Computed values

| Formula | Space group | System | measured | Theory | Remark | Result |
|---|---|---|---|---|---|---|
| NiCoV4O12 | C2 | - | - | r²SCAN+U | the magnetic order is undecided | maximum atomic magnetic moment μ_max 2.59 Bohr magnetons; J_s 0.24 T; energy by which FM order is favored over the best competing order 0.0 meV per magnetic atom |
| BiSc15W16N48 | R3 | - | - | r²SCANh | - | calculated band gap 1.70 eV |
| CaIrGa3 (100) | Pm-3m | - | - | r2SCAN | - | surface energy σ 1.20 J/m² |
| ordered Mg1.875Cd0.125C | F-43m | - | - | r²SCANh | - | net spin moment 0.00 Bohr magnetons per atom |
| YAlC (101) | Cmcm | - | - | vdW-DF3-opt2 | - | surface energy σ 1.09 J/m² |
| SrZrSi2O7 | P21/c | - | - | r²SCAN+rVV10 | - | net spin moment 0.00 Bohr magnetons per atom |
| Ca3SnTe4 | P4/mmm | - | - | PBEsol | - | formation enthalpy -1.30 eV per atom |
| santarosaite (CuB2O4) | - | - | volume 8.90 Å³/atom (diffraction) | r2SCAN | - | V/N 8.8 Å^3/atom |
| Mg8Cd16Zn7CoSe32 | I-4 | - | - | HSE06 | - | calculated band gap 2.22 eV |
| NaCuIn4 | Cmcm | - | - | RPBE | relaxed again to a volume 10% larger than its try's | RPBE ΔE_ads(*N) 1.35 eV |
| HgIn2S4 | Fd-3m | anion: S | - | r²SCAN+rVV10 | - | hydrolysis energy (forming H2S) 0.05 eV per H₂O |
| ZnWO4 | P2/c | neutral missing W atom, W-rich | - | r2SCAN | - | E_f 13.97 eV |
| DyPd4Si3 | P4/mmm | - | - | r2SCAN | 4f moments left out | net spin moment 0.00 Bohr magnetons per atom |
| Zn35VO36 | P3m1 | - | - | r2SCAN | the magnetic order is undecided | net spin moment 0.03 Bohr magnetons per atom |
| CsCl-type YAl | - | - | - | r2SCAN | - | formation enthalpy -0.44 eV per atom |
| AgBiS2 (101) | Pnma | - | - | r²SCAN+rVV10 | - | surface energy σ 0.48 J/m² |
| BeHfTe | Cmcm | - | - | r2SCAN | - | V/N 20.7 Å^3/atom |
| La3Ni2Ga3 | C2/m | - | - | r2SCAN | - | B_0 65 GPa |
| Ga2Al4O9 | P-3c1 | - | - | r2SCAN | - | formation enthalpy -2.89 eV per atom |
| wurtzite ZnTe | - | interstitial Ag atom | - | the study of a defect in DD-RSH-CAM (with r²SCAN+rVV10's lattice and size correction) | - | donor level below the CBM (DD-RSH-CAM) 0.59 eV; DD-RSH-CAM acceptor ionisation energy of the defect, measured from the valence band edge 2.65 eV; distance of the deepest charge transition level from the closer band edge, calculated with DD-RSH-CAM 0.59 eV |
| Cu3SbSe3 | Pnma | neutral missing Cu atom | - | r2SCAN | - | change in total cell magnetization due to one vacancy 0.00 Bohr magnetons |
| CrNb4S8 | P63/mmc | - | ordered moment 1.5 μB (for Cr, 4.2 K) | r2SCAN | - | maximum atomic magnetic moment μ_max 2.69 Bohr magnetons; J_s 0.00 T; spin polarization ratio at the Fermi energy (absolute value) 0.00 %; energy by which FM order is favored over the best competing order -11 meV per magnetic atom |
| LuSnSbO6 | P312 | - | - | r2SCAN | - | V/N 12.7 Å^3/atom |
| Pd3PtBi4 | Cm | - | - | r2SCAN | - | V/N 21.5 Å^3/atom |
| BaZnOTe (11-21) | P63mc | - | - | r²SCAN+rVV10 | - | surface energy σ 0.60 J/m² |
| Gd8CoAl7O24 | P-1 | - | - | r2SCAN | - | shear modulus G 120 GPa; Young's modulus E 300 GPa |
| HfMoO4 | C2/m | - | - | HSE06 | - | calculated min. direct gap 1.91 eV |
| CaLa2Te4 | I-42d | - | - | r²SCAN+rVV10 | - | calculated band gap 1.55 eV |
| r-BS | R-3m | - | band gap 3.1 eV (rhombohedral layered r-BS, powder, 300 K, UV-visible absorption spectroscopy) | HSE06 | - | calculated band gap 2.93 eV |
| LN-type ZnSnO3 (11-20) | - | - | - | HSE06, as a correction to r²SCAN+rVV10 | - | ionisation energy calculated with HSE06 8.65 eV; HSE06 electron affinity of the most stable surface 5.47 eV |
| spinel MgSc2Se4 | Fd-3m | elements: metals | - | r2SCAN | - | energy cost of the most favourable interchange of two atoms of different species 1.02 eV |
| beta-BiNbO4 | - | start: r²SCAN | band gap 3.36 eV (powder, diffuse reflectance) | G₀W₀@r²SCAN | - | G0W0-corrected r2SCAN minimum direct band gap 4.17 eV; energy difference between the lowest direct and fundamental quasiparticle gaps (G₀W₀, r²SCAN starting point) 0.02 eV |